formula & space group & system & experiment & method & remark & volume per atom [Å³/atom] \\
\hline
In$_{4}$Bi & P$\bar{3}$m1 & uniaxial strain ∥ [1$\bar{1}$00]: +1.6% & - & DFT (r2SCAN) & - & 28 \\
PbZn$_{4}$S$_{3}$Se$_{2}$ & C2/m & - & - & PET-MAD-S 1.6 (machine-learned potential) & - & 20 \\
HfNi$_{2}$Si$_{2}$ & I4/mmm & - & - & HISS+SOC & - & 13 \\
PbBiO$_{2}$F & P2$_{1}$/m & - & - & DFT-PBEsol & - & 18 \\
MgCdZn2Te4 & I-42m & - & - & DFT (r2SCAN) & - & 31 \\
Ca3CuAl3Ge2 & P-62m & - & - & DFT (r2SCAN) & - & 20 \\
AgBiO$_{2}$ & C2/m & - & - & MACE-MPA-0 (machine-learned potential) & - & 20 \\
BaPtInSn$_{2}$ & Imm2 & under biaxial strain of +1.6% in the (001) plane & - & DFT-PBEsol & - & 27 \\
BaInGe & P3m1 & - & - & DFT (r2SCAN) & - & 32 \\
V$_{6}$PtCd & Pm$\bar{3}$ & - & - & DFT-PBEsol & - & 14 \\
SiO$_{2}$ & P2$_{1}$/c & under biaxial strain of +0.75% in the (100) plane & unstrained SiO2 (P3121): volume = 12.58 Å³/atom (diffraction) & DFT (r2SCAN) & - & 15 \\
fluorite-type PtIn$_{2}$ & - & - & volume = 21.37 Å³/atom (diffraction) & hybrid DFT (HSE06) & - & 22 \\
TiRuNiAl & F$\bar{4}$3m & - & - & r2SCAN+rVV10 & - & 13 \\
TaAu$_{5}$ & C2/m & pressure: 3 GPa & - & DFT (LDA) & - & 17 \\
zinc-blende CdTe & - & - & volume = 34.01 Å³/atom (diffraction) & DFT-PBEsol & - & 34 \\
white tin (Sn) & - & - & volume = 27.06 Å³/atom (298 K, diffraction) & DFT-PBEsol & - & 27 \\
NbTiS4 & P-1 & - & - & rVV10 & - & 20 \\
Cd2ZnSeTe2 & I-4m2 & - & - & PET-MAD-S 1.6 (machine-learned potential) & - & 31 \\
Al$_{4}$PAsSb$_{2}$ & P$\bar{4}$m2 & - & - & DFT-PBEsol & - & 25 \\
Co2HfGe2 & I4/mmm & - & - & mBEEF & - & 14 \\
PtCuGa$_{4}$ & P4/mmm & - & - & DFT-PBEsol & - & 17 \\
NbSnS2Se2 & P-3m1 & -2.4% biaxial strain in the (0001) plane & - & rVV10 & - & 22 \\
monoclinic BaBiO$_{3}$ & C2/m & - & volume = 16.51 Å³/atom (diffraction) & DFT (r2SCAN) & - & 17 \\
Sb2O3 & Fdd2 & - & Sb2O3 (Fd-3m): volume = 17.17 Å³/atom (diffraction) & DFT-PBEsol & - & 24 \\
D019 Ni$_{3}$Sn & - & - & volume = 12.89 Å³/atom (diffraction) & hybrid DFT (HSE06) & - & 12 \\
Sr$_{2}$Bi$_{3}$ & Immm & - & Sr2Bi3 (Pnna): volume = 35.03 Å³/atom (diffraction) & DFT-PBEsol & - & 34 \\
FeNi$_{3}$Al$_{4}$ & P4/mmm & under biaxial strain of +2.4% in the (100) plane & - & PET-OMAD-S (machine-learned potential) & - & 12 \\
CsKFeGeTe4 & I222 & - & - & DFT-PBEsol & - & 34 \\
TaNb2VN4 & Pmm2 & - & - & PET-OMAD-S (machine-learned potential) & - & 10 \\
CdZnHg$_{2}$STe$_{3}$ & Amm2 & - & - & Stillinger-Weber (force field) & - & 30 \\
CaAlSi & I4$_{1}$md & - & - & SevenNet-l3i5 (machine-learned potential) & - & 22 \\
CsKAsF6 & P3m1 & - & - & DFT (LDA) & doubtful: it relaxed to a cell whose proportions differ from the given one's by over 8% & 15 \\